Al$_{2}$Ba$_{3}$Si$_{2}$ (Immm, no. 71) / PBE / unit cell dimension a 4.306 angstrom / cell parameter along the b axis 5.108 angstrom / cell length c 20.05 angstrom / D$_{calc}$ 3.932 g/cc / ⟨d$_{NN}$⟩ 2.969 angstrom / shortest nearest-neighbor distance 2.553 angstrom [measured: a = 4.204, b = 5.081, c = 19.57 Å (diffraction, on the paper's own axes)]
MgCdZn2O4 (Pm), F substituting for O (next to 1 Cd, 2 Mg and 1 Zn), 12.5% F / PBE / unit cell dimension a 4.804 angstrom / cell parameter along the b axis 3.362 angstrom / cell length c 6.811 angstrom / mean dopant-site bond length (CN = 4) 2.244 angstrom / volumetric strain based on volume per atom 3.299 %
Co$_{3}$O$_{6}$Pd$_{2}$Pt (C2/m, no. 12) / PBEsol / unit cell dimension a 11.88 angstrom / cell parameter along the b axis 2.808 angstrom / cell length c 8.777 angstrom / D$_{calc}$ 9.341 g/cc / ⟨d$_{NN}$⟩ 1.909 angstrom / lattice parameter β (conventional cell) 124.3 degrees
LaFe4P12 (Im-3) / PBE / unit cell dimension a 7.823 angstrom [measured: a = 7.832 Å (filled skutterudite)]
ordered In$_{0.5}$Ga$_{0.5}$S (P$\bar{3}$m1, no. 164), S-site As (next to 3 Ga), doped with 25% arsenic / PBE+D3(BJ) / unit cell dimension a 3.821 angstrom / cell length c 15.47 angstrom / mean dopant-site bond length (CN = 3) 2.429 angstrom / volumetric strain based on volume per atom 2.522 %
Co$_{2}$PdPtSi$_{4}$ (Pm, no. 6), Co-site Au (next to 2 Co, 2 Pt and 6 Si), sublattice concentration 1/8 / PBEsol / unit cell dimension a 5.302 angstrom / cell parameter along the b axis 3.428 angstrom / cell length c 5.859 angstrom / mean dopant-site bond length (CN = 10) 2.619 angstrom / volumetric strain based on volume per atom 2.197 %
AsIW (Pm, no. 6), W-site Nb (next to 1 As, 5 I and 2 W), doped with 12.5% niobium / r²SCAN+D3(BJ) (remark: doubtful: a reported test of magnetic order or of stability may not show what is said of it) / unit cell dimension a 6.262 angstrom / cell parameter along the b axis 3.479 angstrom / cell length c 13.22 angstrom / mean dopant-site bond length (CN = 8) 2.817 angstrom / volumetric strain based on volume per atom 1.891 %
D03 Fe$_{3}$Si / PBE / unit cell dimension a 5.623 angstrom / D$_{calc}$ 7.310 g/cc / ⟨d$_{NN}$⟩ 2.435 angstrom / shortest nearest-neighbor distance 2.435 angstrom [measured: a = 5.64 Å, density 7.191 g/cm³ (single crystal, 293 K)]